{"compound": "V3Nb3Ge2Si", "space_group": "P-62m", "system": "at 10 GPa", "method": "PBEsol+DMFT", "largest lasting moment of a d shell in the paramagnet [μB]": 0.508, "largest instantaneous moment of a d shell [μB]": 1.910, "mass enhancement of the quasiparticles": 1.388}
{"compound": "GeNiV", "space_group": "P-6m2, #187", "method": "DFT-LDA", "remark": "doubtful: it includes the strain energy of another functional's geometry", "energy relative to the Pnma structure [meV/atom]": 68.51}
{"compound": "ErIrSi3", "space_group": "I4mm, #107", "method": "r2SCAN meta-GGA", "formation energy [eV per atom]": -0.82}
{"compound": "Ag3LaGa2O6", "space_group": "C2/m", "system": "+2% uniaxial strain along [100]", "method": "r2SCAN meta-GGA", "volume [Å³ per atom]": 14.1}
{"compound": "AgF2H", "space_group": "R-3m, #166", "method": "GGA-PBEsol", "mean electron effective mass [electron masses]": 0.55}
{"compound": "AlInPSb", "space_group": "P21/m, #11", "system": "biaxially strained by -2% in the (001) plane", "method": "HSE12s", "calculated band gap [eV]": 0.00}
{"compound": "TiTaO4", "space_group": "P21/c", "method": "MACE-MPA-0 (machine-learned potential)", "lowest optical phonon at the zone centre (negative if imaginary) [cm⁻¹]": 56.84}
{"compound": "Sb2CrO2S3", "space_group": "I4/mmm", "system": "spins alternating (110) planes", "method": "r2SCAN meta-GGA", "remark": "doubtful: it includes the strain energy of another functional's geometry", "energy relative to the ferromagnetic start [meV per Cr atom]": 27.88}
{"compound": "VPt3", "space_group": "Pm-3m", "experiment": "volume 14.59 Å³/atom (diffraction)", "method": "r2SCAN meta-GGA", "volume [Å³ per atom]": 14.8}
{"compound": "Co3NbTe4", "space_group": "P-43m, #215", "method": "GGA-PBEsol", "density [g/cm³]": 7.437, "mean distance to the nearest neighbour [Å]": 2.532, "lattice constant a [Å]": 5.585, "mean distance from the Co site to its 6 nearest neighbours [Å]": 2.606}
{"compound": "Al8Cu", "space_group": "I4/mmm, #139", "system": "biaxially strained by +2% in the (001) plane", "method": "r2SCAN meta-GGA", "strain normal to the (001) plane [%]": -1.339}
{"compound": "Mo2Ni2W", "space_group": "I4mm, #107", "system": "uniaxial ε_[001] = -2.4%, ε⊥ = 0", "method": "GGA-PBEsol", "density of states within about 0.2 eV of the Fermi level [states/eV per atom]": 0.343, "energy relative to the unstrained cell [meV/atom]": 13.15, "uniaxial stress, positive in tension [GPa]": -13.16}